First-principles data

Crystal & Space group & Case & Method & Calculated band gap [eV] & experiment \\
\hline
SrY$_{2}$Al$_{2}$O$_{7}$ (strontium yttrium aluminum oxide) & I4/mmm, tetragonal & - & HSE06 hybrid DFT & 5.44 & - \\
CsLaS$_{2}$ (cesium lanthanum sulfide) & R$\bar{3}$m, rhombohedral & - & r2SCAN meta-GGA & 2.84 & - \\
Mg$_{2}$Nb$_{2}$O$_{7}$ (magnesium niobium oxide) & P1, triclinic & spin-restricted & r²SCANh & 4.75 & - \\
Os1 P4 Si2 & Pc, monoclinic & - & an optimally tuned hybrid with spin-orbit coupling & 1.16 & - \\
Zr5Ge4 & Cmce & - & r2SCAN meta-GGA & 0.00 & - \\
AlCrVO$_{7}$ (aluminum chromium vanadium oxide) & P$\bar{1}$, triclinic & - & HSE06 hybrid DFT & 3.61 & - \\
Ba3NiNb2O9 & P63/mmc & - & DFT (PBEsol) & 1.65 & - \\
Cs$_{2}$ScCuP$_{2}$ (cesium scandium copper phosphide) & P$\bar{4}$m2, tetragonal & - & HSE06 hybrid DFT & 1.76 & - \\
LaCo$_{2}$Si$_{2}$ (lanthanum cobalt silicide) & P2$_{1}$/c, monoclinic & - & r2SCAN meta-GGA & 0.00 & - \\
Ag$_{2}$Hg$_{2}$PdF$_{18}$ (silver mercury palladium fluoride) & P$\bar{3}$, trigonal & - & HSE06 hybrid DFT & 2.77 & - \\
Br2 Ca1 O2 Pb2 & Pnma, orthorhombic & - & HSE06 hybrid DFT & 3.65 & - \\
MnTaN$_{2}$ (manganese tantalum nitride) & Cmcm, orthorhombic & - & r2SCAN meta-GGA & 0.00 & - \\
In1 Mg6 Se7 Te7 Zn7 & R3, rhombohedral & - & HSEsol & 0.94 & - \\
Mg11Hg4GeTe16 & Pmm2 & - & HSEsol & 0.79 & - \\
Al1 As1 Mg1 Te1 & Pca2$_{1}$, orthorhombic & - & HSE06 hybrid DFT & 2.81 & - \\
HgZn$_{3}$Be$_{8}$Se$_{12}$ (mercury zinc beryllium selenide) & Cm, monoclinic & - & r²SCANh & 3.02 & - \\
Cs-Pt-Zn compound Cs$_{2}$PtZn & P$\bar{3}$m1, trigonal & - & r²SCAN+rVV10 & 0.00 & - \\
BaO (barium oxide) & I4$_{1}$md, tetragonal & - & HSE06 hybrid DFT & 3.83 & BaO (Fm-3m): band gap 3.95 eV \\
Co1 Sb1 Se1 & Pmn2$_{1}$, orthorhombic & - & HSE06 hybrid DFT & 0.24 & - \\
SrCaF$_{4}$ (strontium calcium fluoride) & P4/mmm, tetragonal & - & HSE06 hybrid DFT & 9.06 & - \\
ZnP$_{2}$ (zinc phosphide) & I4$_{1}$/amd, tetragonal & - & HSE06 hybrid DFT & 0.00 & ZnP2 (P43212): band gap 2.1 eV (single crystal, indirect gap) \\
AlTaO$_{4}$ (aluminum tantalum oxide) & P$\bar{4}$2$_{1}$m, tetragonal & - & HSE06 hybrid DFT & 4.37 & - \\
Sr$_{2}$PdSe (strontium palladium selenide) & R$\bar{3}$m, rhombohedral & - & HSE06 hybrid DFT & 0.85 & - \\
Ba3HgTe3 & P4/nmm & - & r²SCAN+rVV10 & 1.32 & - \\